## Pt$_{8}$PTe$_{7}$ in P-4m2
r2SCAN meta-GGA results
cell volume per atom: 25.6 A^3/atom

## Cu$_{2}$TiO$_{3}$ in Cm
r2SCAN meta-GGA results
cell volume per atom: 11.6 A^3/atom

## SrNiO$_{2}$ in Pnma, NSP calculation
r2SCAN meta-GGA results
cell volume per atom: 14.7 A^3/atom
expt.: SrNiO2 (Cmcm): volume = 14.34 Å³/atom (diffraction)

## Pb2Sc5Hf2N6 in P63/mmc
r2SCAN meta-GGA results
cell volume per atom: 14.8 A^3/atom